HfSn2S5Se (Cm), -1.5% uniaxial strain along [001] | PET-MAD-S 1.6+D3(BJ) (machine-learned potential) (remark: without LO-TO splitting) | highest Γ-point phonon frequency 339 cm⁻¹
Ag$_3$AuPt$_2$ (P4/mmm), at 3 GPa | CHGNet 0.3.0 (machine-learned potential) (remark: without LO-TO splitting) | highest Γ-point phonon frequency 164 cm⁻¹
RhLi$_2$O$_2$F (P$\bar{3}$m1) | SevenNet-0 (machine-learned potential) (remark: without LO-TO splitting) | highest Γ-point phonon frequency 434 cm⁻¹
PdPtSc$_2$ (P4/mmm) | PET-OMat-S (machine-learned potential) (remark: without LO-TO splitting) | highest Γ-point phonon frequency 268 cm⁻¹
ordered PbSe$_{0.2}$Te$_{0.8}$ (C2/m) | DFT (PBEsol) (remark: without LO-TO splitting) | highest Γ-point phonon frequency 115 cm⁻¹
Ga$_2$In$_4$Sb$_5$As (P3m1) | PET-OMat-S (machine-learned potential) (remark: without LO-TO splitting) | highest Γ-point phonon frequency 226 cm⁻¹
SiGe$_4$C (P3m1) | GFN1-xTB (tight binding) (remark: without LO-TO splitting) | highest Γ-point phonon frequency 524 cm⁻¹
Pt$_3$SSe$_2$Te$_3$ (P3m1), +1% axial strain in the [1$\bar{1}$00] direction | rVV10 (remark: without LO-TO splitting) | highest Γ-point phonon frequency 254 cm⁻¹
K$_5$H$_3$F$_2$ (C2/m) | DFT (PBEsol) (remark: without LO-TO splitting) | highest Γ-point phonon frequency 738 cm⁻¹
hexagonal perovskite Ta$_4$Ba$_5$O$_{15}$, +1% isotropic strain within the (0001) plane | r2SCAN meta-GGA (remark: without LO-TO splitting) | highest Γ-point phonon frequency 855 cm⁻¹
Sc3ZrSb2 (P-4m2) | DFT (PBEsol) (remark: without LO-TO splitting) | highest Γ-point phonon frequency 271 cm⁻¹
zinc telluride, at 2 GPa | r2SCAN meta-GGA (remark: without LO-TO splitting) | highest Γ-point phonon frequency 188 cm⁻¹; vs measured: ZnTe (zinc blende, F-43m) at ambient pressure: highest zone-centre phonon 177 cm⁻¹ (single crystal, 300 K, off-resonance Raman)
ZrY$_2$N$_3$ (P$\bar{3}$m1), at 8 GPa | r2SCAN meta-GGA (remark: without LO-TO splitting) | highest Γ-point phonon frequency 533 cm⁻¹
Mo2RhAg (Pmmm) | DFT (PBEsol) (remark: without LO-TO splitting) | highest Γ-point phonon frequency 234 cm⁻¹
gadolinium arsenate (I4$_1$/amd), under +2.25% shear between [110] and [001] | PBE0 (remark: without LO-TO splitting) | highest Γ-point phonon frequency 895 cm⁻¹; vs measured: unstrained GdAsO4 (I41/amd): highest zone-centre phonon 887 cm⁻¹ (polarised Raman)
Y$_2$S$_2$Se (Immm), under +4.5% shear between [010] and [100] | r2SCAN meta-GGA (remark: without LO-TO splitting) | highest Γ-point phonon frequency 309 cm⁻¹
Fr2WOCl5 (I4mm) | r2SCAN meta-GGA (remark: without LO-TO splitting) | highest Γ-point phonon frequency 971 cm⁻¹
FeCo3Pd2 (P2/m) | r2SCAN meta-GGA (remark: without LO-TO splitting) | highest Γ-point phonon frequency 284 cm⁻¹
L12 Ni$_3$Au | AM05 (remark: without LO-TO splitting) | highest Γ-point phonon frequency 258 cm⁻¹
POBr (P4/nmm) | HSE06+D3(BJ) (remark: without LO-TO splitting) | highest Γ-point phonon frequency 584 cm⁻¹
Ta2C (P-31m) | PET-OMAD-S (machine-learned potential) (remark: without LO-TO splitting) | highest Γ-point phonon frequency 688 cm⁻¹
Heusler MnCo2Si (Fm-3m) | r2SCAN meta-GGA (remark: without LO-TO splitting) | highest Γ-point phonon frequency 327 cm⁻¹
B3 beryllium telluride | DFT-LDA (remark: without LO-TO splitting) | highest Γ-point phonon frequency 488 cm⁻¹; vs measured: BeTe (F-43m): highest zone-centre phonon 461 cm⁻¹ (film, Raman scattering)
PbHf$_3$ (Cmcm) | r2SCAN meta-GGA (remark: without LO-TO splitting) | highest Γ-point phonon frequency 148 cm⁻¹